CuCd2I5 in Cmcm
functional: HSE
computed band gap E_g: 2.32 eV

Li2HgO2 in I4/mmm, #139
functional: HSE
computed band gap E_g: 2.11 eV

K3Pb3Sn2SiH3 in P31m
functional: HSE
computed band gap E_g: 0.43 eV

NaCu2As2 in I4/mmm, #139
functional: r2SCAN+rVV10
computed band gap E_g: 0.00 eV

Cs2MoO2S2 in C2/c, #15
functional: HSE
computed band gap E_g: 3.07 eV

Hg4SiS6 in Cc
functional: HSE
computed band gap E_g: 1.32 eV

Cs2AgGeCl5 in Ima2, #46
functional: DD-r2SCANH with spin-orbit coupling
computed band gap E_g: 5.18 eV

HgMoO4 in C2/c
functional: r2SCAN+D4
computed band gap E_g: 2.53 eV

Sr3As11P3 in P21
functional: HSE
computed band gap E_g: 1.81 eV

KTiO2 in R-3m, #166
functional: GGA-PBEsol
computed band gap E_g: 0.00 eV

GaAsCl8 in P-4
functional: r2SCAN+D4
computed band gap E_g: 1.74 eV

cubic TlCaF3
functional: HSE
computed band gap E_g: 5.79 eV

SrGeO3 in Pm-3m
functional: DD-RSH-CAM with spin-orbit coupling
computed band gap E_g: 3.32 eV
expt.: band gap 2.7 eV (cubic perovskite)

GeSbSe2Br in R3m, #160
functional: HSE
computed band gap E_g: 0.74 eV

NaAuF4 in I41/a
functional: HSE
computed band gap E_g: 4.71 eV

LiCuMoO4 in I-4
functional: r2SCAN+D4
computed band gap E_g: 1.73 eV

Ba3Y(PO4)3 in R3c, #161
functional: r²SCAN
computed band gap E_g: 5.68 eV

hexagonal antiperovskite Ba3SbN in P63/mmc, #194
functional: HSE
computed band gap E_g: 1.48 eV

Ca10O(PO4)6 in P-6, #174
functional: r²SCAN
computed band gap E_g: 3.49 eV

AgLuTe2 in P-4n2, #118
functional: r²SCAN
computed band gap E_g: 0.60 eV

Mg3Au2Sn3 in Imm2, #44
functional: r²SCAN
computed band gap E_g: 0.00 eV

Cu2ZnO2 in C222, #21
functional: HSE
computed band gap E_g: 1.29 eV

Hg2SeBr2 in I-4m2, #119
functional: HSE
computed band gap E_g: 1.32 eV

La3Ge2Br3 in C2/m, #12
functional: r²SCAN
computed band gap E_g: 0.00 eV

Cs3GaS3 in C2/m, #12
functional: HSE
computed band gap E_g: 3.64 eV

Ca2MgGaN3 in Cm
functional: an optimally tuned hybrid with spin-orbit coupling
computed band gap E_g: 2.10 eV

cubic perovskite CsHgF3 in Pm-3m
functional: G0W0 with spin-orbit coupling
computed band gap E_g: 3.33 eV

Ca2HfO4 in Pbam, #55
functional: an optimally tuned hybrid with spin-orbit coupling
computed band gap E_g: 6.45 eV

PbCO3 in R3m, #160
functional: DD-RSH-CAM with spin-orbit coupling
computed band gap E_g: 5.65 eV
expt.: PbCO3 (Pnma): band gap 4.4 eV

NaHoIn7 in P4/mmm, #123
functional: r²SCAN
remark: 4f levels left out
computed band gap E_g: 0.00 eV

K5AuP2 in P63/mmc, #194
functional: HSE
computed band gap E_g: 1.23 eV

BiCd2As3Cl4 in Pm
functional: HSE
computed band gap E_g: 1.30 eV